We ran PBE on Hg2ZnTe3 in No. 5 (remark: doubtful) and found that its cell length b is 4.869 Å.
We ran PBE0@PBE on rhombohedral germanium selenide in No. 160 and found that its theoretical widest band gap in the vicinity of the Fermi level is 0.595 eV and its theoretical occupied-unoccupied gap is 0.595 eV. In experiments on GeSe (Pnma), the band gap is 1.0 eV (single crystal, optical absorption).
We ran r²SCAN on the Al2PAs (11-20) surface in No. 160 (3.9 Å thick film) and found that its valence band maximum below the vacuum level is 6.1 eV.
When the (10-10) surface of TaNbN2 in P-3m1 (10.0 Å film) is calculated with WC, the vacuum work function is 4.0 eV.
We ran PBE on WC-type molybdenum phosphide and found that its average DOS within approximately ±0.2 eV of the Fermi level is 0.383 states/eV per atom and its mean Fermi velocity ⟨v_F⟩ is 6.297 10⁵ m/s.
We ran LDA on the BaCd2Sb2 (10-11) surface in No. 164 (7.3 Å thick film) and found that its E_vac − E_CBM is 3.1 eV.
We ran PBE on the MgZnO2 (11-20) surface in No. 166 (9.0 Å thick film) and found that its E_vac − E_CBM is 3.8 eV.
We ran PBEsol on a neutral silicon vacancy defect (VSi) (site 2 of 5) in Ge3Si5 in No. 8 (calculated in a cell of 32 atoms) and found that its theoretical occupied-unoccupied gap is 0.000 eV.